RhCu2Al3 (P-3m1); DFT-LDA; DOS near EF (about ±0.2 eV): 0.221 states/eV per atom
C6H8N3O5Re (P-1); r2SCAN+rVV10; volume: 10 A^3/atom [observed: volume = 10.56 Å³/atom (292 K, diffraction)]
Ta2NbW5 (Cmmm); optB88-vdW; DOS near EF (about ±0.4 eV): 0.534 states/eV per atom
Be2F3I (Cm); rev-vdW-DF2; volume: 19 A^3/atom
La4NiPt3Sn2 (Cm), +1% biaxial strain in the (010) plane; r2SCAN meta-GGA; DOS near EF (about ±0.2 eV): 0.634 states/eV per atom; strain-induced change in total energy: 1.569 meV per atom; mean in-plane stress σ∥ (positive = tensile): 1.038 GPa
ZrTeSe4 (C2/m), +3% biaxial strain in (100), no Poisson relaxation; r2SCAN+D3(BJ); conduction-band effective mass: 0.15 m_e
C5H3I2N (Fmm2); r2SCAN+D3(BJ); ΔEf: 0.0 eV/atom
Ca2PbCl6 (P-31m); r2SCAN+D3(BJ); volume: 29 A^3/atom
ZrTaV4 (I2_12_12_1); HSE06 hybrid DFT; DOS near EF (about ±0.4 eV): 1.159 states/eV per atom
CdAg3 (Pm-3m); HSE06 hybrid DFT; computed band-gap energy: 0.0 eV
PtAgCu6 (P4/mmm); SevenNet-0 (machine-learned potential); softest optical mode frequency at q = 0 (negative if unstable): 89.83 cm⁻¹
Pd4Ag2ZnHg (P4/mmm); optB86b-vdW; ΔEf: -0.2 eV/atom
TiCr2NbO8 (C222), under 6 GPa pressure; MACE-MPA-0 (machine-learned potential); volume: 12 A^3/atom
IrAgCu2Al4 (P3m1), uniaxial ε_[0001] = +1.6%, ε⊥ = 0; DFT (PBEsol); DOS near EF (about ±0.2 eV): 0.235 states/eV per atom; strain-induced change in total energy: 2.938 meV per atom; tension-positive uniaxial stress: 3.809 GPa
RbAlSe2O8 (P-3m1), under 4 GPa pressure; r2SCAN meta-GGA; volume change: -10.33 %
VRh3 (Pm-3m), (001) in-plane biaxial strain of -0.8%; r2SCAN+rVV10; average vF: 5.157 10⁵ m/s; strain-induced change in total energy: 2.654 meV per atom; mean in-plane stress σ∥ (positive = tensile): -3.992 GPa
Sc4CoCu2Ga (R-3m); DFT (PBEsol); DOS near EF (about ±0.2 eV): 0.623 states/eV per atom; Voigt–Reuss–Hill shear modulus: 45.76 GPa; E_VRH: 119.5 GPa; C11: 164.7 GPa; C12: 82.94 GPa; C13: 59.42 GPa
CdHgZnTe3 (P3m1); r2SCAN meta-GGA; computed minimum direct energy gap: 0.607 eV
CdNb2O6 (C2/m), (001) in-plane biaxial strain of -3.6%; DFT-LDA; strain-induced change in total energy: 25.23 meV per atom; mean in-plane stress σ∥ (positive = tensile): -8.674 GPa
TiB12 (Fm-3m), with the lattice vectors of HfB12; DFT (PBEsol); DOS near EF (about ±0.4 eV): 0.144 states/eV per atom; Voigt–Reuss–Hill shear modulus: 177.9 GPa; E_VRH: 420.6 GPa; C11: 371.2 GPa; C12: 144.8 GPa; C44: 241.0 GPa
GaCoF6 (R-3), -0.75% [0001] uniaxial strain; r2SCAN meta-GGA (remark: doubtful: the run may have ended in a false, metastable or unconverged electronic or spin state); DOS near EF (about ±0.2 eV): 0.648 states/eV per atom
α-WO3 (P4/nmm); r2SCAN50; computed band-gap energy: 4.7 eV [observed: WO3 (P21/c): band gap = 2.7 eV]
IrRh6In (P4/mmm); DFT (PBEsol); softest optical mode frequency at q = 0 (negative if unstable): 105.3 cm⁻¹
Mg2CdZnTe4 (I-42m), (001) in-plane biaxial strain of +2%; r2SCAN meta-GGA; conduction-band effective mass: 0.16 m_e
Au2ZnGeS2Se2 (Fmm2); DFT (PBEsol); volume: 22 A^3/atom
gamma-InSe, +2.4% biaxial strain in (10-10), no Poisson relaxation; GW (G0W0 from r2SCAN); computed band-gap energy: 1.4 eV [observed: unstrained InSe (R3m): band gap = 1.26 eV (300 K, Photoluminescence)]
SiSe2 (C2); LC-ωPBE; computed minimum direct energy gap: 8.192 eV
MgCu2Zn6 (C2/m); r2SCAN meta-GGA; mass density: 7.207 g/cm3; mean NN distance: 2.543 Å; lattice parameter along the a axis: 7.811 Å; length of lattice vector b: 4.056 Å; c lattice constant: 8.005 Å; conventional-cell β: 99.00 deg
Hf2PdSi2 (P4/mbm); rev-vdW-DF2; DOS near EF (about ±0.2 eV): 0.358 states/eV per atom
Ba2ScNbO6 (Amm2); mBJ; conduction-band effective mass: 1.35 m_e
BaMnAl6 (P4/mmm); DFT-LDA; total magnetic moment per atom: 0.3 Bohr magnetons per atom
ZrTi3Co2Si2 (Pm); PET-OMat-S (machine-learned potential) (remark: without LO-TO splitting); highest optical phonon frequency at Γ: 377 cm⁻¹